Calculated properties

1. ordered Zr$_{0.75}$Ti$_{0.25}$S$_{2}$ (R$\bar{3}$m): HSE06+D3 computed smallest direct gap 1.341 eV
2. NbTa2Fe3 (P4/mmm): PBEsol+SOC density of states within about 0.2 eV of the Fermi level 0.828 states/eV per atom, largest spin moment on one atom 1.135 μB, largest orbital moment on one atom, in size 0.036 μB
3. Ge$_{3}$SeTe$_{2}$ (Immm): GW (G0W0@r²SCAN) computed band gap 0.2 eV
4. Mg3Al2P4 (C2/c), at 1.5 GPa: PBEsol median energy of the optical transitions 4.221 eV
5. LaYFe$_{2}$CSi$_{2}$ (Cm), ε_[010] = -2.4%, uniaxial: WC computed band gap 0.0 eV
6. TiMo$_{2}$TaSe$_{8}$ (P$\bar{6}$m2): rev-vdW-DF2 energy of formation -0.8 eV per atom
7. C$_{6}$HCl$_{2}$N$_{3}$O$_{6}$ (C2), at p = 1.5 GPa: CAM-B3LYP computed smallest direct gap 6.694 eV
8. CO2-III (Cmce): RPA@r²SCAN energy relative to the P42/mnm structure 11.94 meV/atom
9. Ga$_{6}$AlN$_{3}$As$_{4}$ (Imm2): PET-MAD-S 1.6 (machine-learned potential) bulk modulus 103 GPa
10. Sc$_{2}$MnTeO$_{8}$ (Cmmm), magnetic ordering: ferromagnetic: r²SCAN+rVV10 largest spin moment on one atom 2.865 μB, median energy of the optical transitions 6.435 eV
11. Zr$_{2}$SiC (P6$_{3}$/mmc): PBEsol volume 16 Å³ per atom
12. ZnTiO$_{3}$ (zinc metatitanate) (R$\bar{3}$): HSE06 computed smallest direct gap 3.969 eV [experiment: ZnTiO3 (rhombohedral, R-3): optical gap 3.28 eV (direct Tauc plot, phase assigned within multiphase powder, diffuse reflectance Tauc plot)]
13. Ti$_{2}$Fe$_{3}$Al (P4/mmm), ε_[001] = +2%, uniaxial: r²SCAN lattice constant a 2.902 Å, lattice constant c 8.846 Å, density 6.471 g/cm³, mean distance to the nearest neighbour 2.514 Å, shortest distance from Al to its first shell of neighbours 2.526 Å, longest distance from Al to its first shell of neighbours 2.902 Å
14. EuHg (Pm$\bar{3}$m), initialized in the CsCl-type phase: PBEsol+SOC net moment 3.5 μB per atom
15. AlB$_{4}$P$_{5}$ (R3m): r²SCAN energy of formation -0.4 eV per atom
16. SnZrGe$_{2}$O$_{8}$ (P$\bar{4}$2m): r²SCAN volume 11 Å³ per atom
17. AuCuO (P21/m): PBEsol volume 15 Å³ per atom
18. Cu2ZnSnS4 (Ama2): MACE-MPA-0 (machine-learned potential) volume 20 Å³ per atom [experiment: Cu2ZnSnS4 (I-4): volume 20.02 Å³/atom (293 K, diffraction)]
19. Y$_{4}$Zn$_{4}$AlPb (P4/m), under biaxial strain of -2.4% in the (100) plane, other dimensions fixed: r²SCAN density of states within about 0.2 eV of the Fermi level 0.559 states/eV per atom, energy relative to the unstrained cell 14.70 meV/atom, mean in-plane stress, positive in tension -4.595 GPa
20. C5H12Cl2N4OZn (P-1), at 3 GPa: DD-PBE0 computed smallest direct gap 7.295 eV
21. Cu$_{2}$GaScO$_{4}$ (P$\bar{3}$m1): PBEsol density 5.383 g/cm³, mean distance to the nearest neighbour 1.884 Å, lattice constant a 3.092 Å, lattice constant c 11.39 Å, mean distance from the Sc site to its 6 nearest neighbours 2.079 Å
22. TaCl3Br (C2/m): HSE06+D3(BJ) (remark: without LO-TO splitting) top optical phonon 376 cm⁻¹
23. Cu2PtAl3 (P4/mmm): TPSS density of states within about 0.2 eV of the Fermi level 0.253 states/eV per atom
24. YGaSnSi (P4/mmm): SevenNet-l3i5 (machine-learned potential) (remark: without LO-TO splitting) top optical phonon 246 cm⁻¹